cubic NaZn2 intermetallic (Fd-3m) (2.5 GPa) was studied in GGA-PBEsol, where its lattice constant a equals 7.434 Å, its density equals 4.973 g/cm³ and its mean distance to the nearest neighbour equals 2.779 Å.
orthorhombic Ba2TiRuO6 (barium titanium ruthenium oxide) (Pmm2) was studied in SevenNet-0 (machine-learned potential) (remark: without LO-TO splitting), where its highest zone-center phonon frequency equals 568 cm⁻¹.
Within PBE+U, tetragonal GdNi4Ga4Al4 intermetallic (I4/mmm) is found to have a volume of 14.6 Å³ per atom.
Within rev-vdW-DF2, rhombohedral Mn2AsBr (R3m) is found to have a lattice constant a of 3.722 Å, a lattice constant c of 21.28 Å, a density of 5.167 g/cm³ and a mean distance to the nearest neighbour of 2.475 Å.
HfZrO4 (P-4m2) (-3% biaxial strain in the (001) plane) was studied in r²SCAN, where its energy relative to the unstrained cell equals 40.60 meV/atom and its mean in-plane stress, positive in tension equals -19.88 GPa.
Within GGA-PBEsol, BAlNP (R3m) (+2% biaxial strain in the (0001) plane) is found to have a volume of 11.8 Å³ per atom.
TiTaW2Co12 (Amm2) (+1.5% biaxial strain in the (001) plane) was studied in PET-OMat-S (machine-learned potential), where its energy relative to the unstrained cell equals 7.597 meV/atom and its mean in-plane stress, positive in tension equals 6.755 GPa.
Within GGA-PBEsol, ScCu3Se3 (R-3) is found to have a volume of 17.9 Å³ per atom.
Within MACE-MPA-0 (machine-learned potential), hexagonal BaHfSi3O9 (P-6c2) is found to have a formation energy of -3.24 eV per atom.
Within r²SCAN, hexagonal CdS (cadmium(II) sulfide) (P63mc) is found to have a volume of 25.4 Å³ per atom. Experiment gives CdS (F-43m) a volume of 24.81 Å³/atom (diffraction).
Within GGA-PBEsol, trigonal Zr2TiS6 (zirconium titanium sulfide) (P-3m1) (remark: doubtful: it includes the strain energy of another functional's geometry) is found to have a formation energy of -1.25 eV per atom.
Within PET-OMat-S (machine-learned potential), trigonal Co2NiAg intermetallic (P3m1) (uniaxial strain ε = -1% along [0001]) is found to have a volume of 12.6 Å³ per atom.
orthorhombic GeSi2O6 (C222) (constrained to the SnSi2O6 lattice) was studied in GGA-PBEsol, where its calculated band gap equals 3.65 eV.
Lu (P63/mmc) was studied in GGA-PBE, where its density of states within about 0.2 eV of the Fermi level equals 1.735 states/eV per atom and its mean Fermi velocity equals 2.937 10⁵ m/s.
Within HSE06@PBE, Si3GeO8 (P4/mmm) is found to have a calculated smallest direct gap of 2.263 eV.
Within GGA-PBEsol, Ag2HgSn (F-43m) is found to have a density of states within about 0.2 eV of the Fermi level of 0.405 states/eV per atom and a mean Fermi velocity of 9.996 10⁵ m/s.
Within GGA-PBE, orthorhombic MnFe2Co8Ni intermetallic (Cmm2) (-3.6% biaxial strain parallel to (001), zero out-of-plane strain) is found to have a net magnetic moment of 1.64 μB per atom.
Pd (Fm-3m) was studied in GGA-PBEsol, where its bulk modulus equals 208 GPa. Experiment gives it a bulk modulus of 180.8 GPa (300 K).
TaMoCo4Ni2 (Amm2) (+1.6% biaxial strain in the (010) plane) was studied in EAM (force field), where its volume equals 12.1 Å³ per atom.
Within GGA-PBE, zincblende aluminium nitride is found to have a static dielectric constant of 8.4. In experiments on AlN (F-43m), the static permittivity is 8.07 (film, from the ellipsometric dielectric function).
rhombohedral InGaAl2O6 (indium gallium aluminum oxide) (R3) was studied in GGA-PBE (remark: doubtful: it includes the strain energy of another functional's geometry), where its formation energy equals -2.29 eV per atom.
Within r²SCAN, an atomically thin sheet of As4S3Te3 is found to have a calculated band gap of 0.23 eV.
monoclinic MgSn5O6 (magnesium tin oxide) (Cm) (3 GPa) was studied in PBE+D3(BJ) (remark: doubtful), where its mean electronic relative permittivity equals 8.649 and its long-wavelength refractive index (mean over directions) equals 2.941.
Within GGA-PBEsol, Mn2NiSSe2 (P3m1) is found to have a volume of 16.0 Å³ per atom.